As measured, bulk OsP2 (Pnnm) has a band gap of 1.2 eV (powder, 300 K, optical reflectance).
Task: estimate the LDA result for the (010) face of marcasite-type OsP2 (Pnnm, no. 58) (t_film = 14.7 Å).
Answer: computed electronic band gap 0.50 eV

Q: What does GGA-PBEsol give for Bi4O4TeSe (Cmmm, no. 65) (remark: doubtful: the gap is so narrow that the bands may be crossed or inverted)?
A: The computed electronic band gap is 0.09 eV.

When In0.5Al0.5P (zincblende random alloy, F-43m) is measured, the smallest direct gap is 2.6 eV (film, low-temperature optical absorption).
Q: What does PBE0@PBE give for the (11-20) face of CuPt-ordered In0.5Al0.5P (R3m, no. 160) (t_film = 6.0 Å)?
A: The computed electronic band gap is 1.88 eV.

Task: estimate the PW91 result for Al3Ru2Co (P-3m1, no. 164).
Answer: computed electronic band gap 0.00 eV

Q: What does GGA-PBE give for the (010) face of Al2Ru3Nb (Cmmm, no. 65) (t_film = 12.7 Å)?
A: The computed electronic band gap is 0.00 eV.

Q: What does GGA-PBEsol give for Cs3P2Cl9 (P-3m1, no. 164)?
A: The computed electronic band gap is 1.95 eV.

Measurements on bulk ZrO2 (tetragonal, P42/nmc) find a band gap of 5.8 eV.
Task: estimate the vdW-DF-cx result for the (100) surface of ZrO2 (P42/nmc) (9.1 Å film).
Answer: computed electronic band gap 2.86 eV

Task: estimate the PBE+D3 result for the (100) face of GaIn2Sb3 (I-4m2, no. 119) (t_film = 4.6 Å).
Answer: computed electronic band gap 0.76 eV

Task: estimate the HSE06@PBE result for the (11-20) face of ordered Cd0.5Zn0.5Se0.5Te0.5 (P3m1, no. 156) (t_film = 8.7 Å).
Answer: computed electronic band gap 2.33 eV

Task: estimate the LDA result for MoSeTe (R3m).
Answer: computed electronic band gap 0.61 eV

Q: What does AM05 give for a (001) slab of SnAuCu (thickness t ≈ 13 Å)?
A: The computed electronic band gap is 0.00 eV.

When SiC (F-43m) is measured, the band gap is 2.2 eV (3C, bulk).
Task: estimate the LDA result for 3C-SiC (F-43m).
Answer: computed electronic band gap 1.52 eV

Task: estimate the HSE03 result for a 2D slab of Tl4HF3.
Answer: computed electronic band gap 2.44 eV

Q: What does HSE06@PBE give for the (010) face of NbGaO4 (Cmmm, no. 65) (t_film = 13.4 Å)?
A: The computed electronic band gap is 3.85 eV.

Task: estimate the GGA-PBEsol result for the (11-20) face of wurtzite SnC (P63mc, no. 186) (hydrogen-terminated film, 3.5 Å thick).
Answer: computed electronic band gap 3.65 eV

Task: estimate the HSE06@PBE result for the (010) face of ordered BiSbSe1.5Te1.5 (Cm, no. 8) (t_film = 4.2 Å).
Answer: computed electronic band gap 2.37 eV

When Cs2TeBr6 (Fm-3m) is measured, the optical gap is 2.68 eV (powder, UV-visible absorption).
Task: estimate the HSE06@PBE result for vacancy-ordered double perovskite Cs2TeBr6.
Answer: computed electronic band gap 2.59 eV

Experimentally, bulk Zr0.5Ti0.5O2 (alloy, Pbcn) has a band gap of 3.65 eV (diffuse reflectance at room temperature).
Q: What does HSEsol give for the (001) face of ordered Zr0.5Ti0.5O2 (P2/c, no. 13) (t_film = 10.3 Å)?
A: The computed electronic band gap is 3.85 eV.

Q: What does LDA give for the (10-11) face of GeSb2Se2Te2 (R-3m, no. 166) (t_film = 3.5 Å)?
A: The computed electronic band gap is 0.00 eV.

Task: estimate the GGA-PBEsol result for the (100) face of ordered Hf0.5Ti0.5GaAs (C2, no. 5) (t_film = 4.4 Å).
Answer: computed electronic band gap 0.00 eV

Task: estimate the GGA-PBEsol result for Zr4TaC5 (I4/mmm).
Answer: computed electronic band gap 0.00 eV

Q: What does r²SCAN give for a 2D slab of ordered Sn0.5Ge0.5Sb2Te4 (P2/m, no. 10) (2-layer stack)?
A: The computed electronic band gap is 0.51 eV.

Task: estimate the GGA-PBE result for GaBP2 (P-4m2, no. 115).
Answer: computed electronic band gap 0.37 eV

Q: What does GLLB-SC give for a sheet of Hf2ZrS6 (C2/m) (2 layers)?
A: The computed electronic band gap is 2.17 eV.

Q: What does rSCAN give for the (11-20) face of AlWN2 (P3m1, no. 156) (t_film = 4.5 Å)?
A: The computed electronic band gap is 0.00 eV.

Task: estimate the LDA result for a 2D slab of GeSb2S2Te2 (R3m, no. 160) (2-layer stack) (remark: doubtful).
Answer: computed electronic band gap 0.18 eV

Q: What does LDA give for ordered BaHf0.5Zr0.5O3 (P4/mmm, no. 123)?
A: The computed electronic band gap is 3.14 eV.

Experiment gives bulk TiO2 (rutile, P42/mnm) a band gap of 3.0 eV.
Q: What does RPBE give for the (100) face of rutile (TiO2) (t_film = 11.5 Å)?
A: The computed electronic band gap is 2.15 eV.

Q: What does GGA-PBE give for the (010) face of PtHfSi2 (Pmn21, no. 31) (t_film = 11.5 Å)?
A: The computed electronic band gap is 0.00 eV.

Task: estimate the GGA-PBEsol result for the (100) face of MoTi3N2 (Imm2, no. 44) (t_film = 4.2 Å).
Answer: computed electronic band gap 0.00 eV

Task: estimate the HSE result for the (11-20) surface of Al2PAs (R3m) (17.7 Å film).
Answer: computed electronic band gap 1.65 eV

Task: estimate the HSE result for a sheet of WMoO6 (Amm2) (2 layers) (remark: doubtful: so small a gap may close between the k-points).
Answer: computed electronic band gap 0.10 eV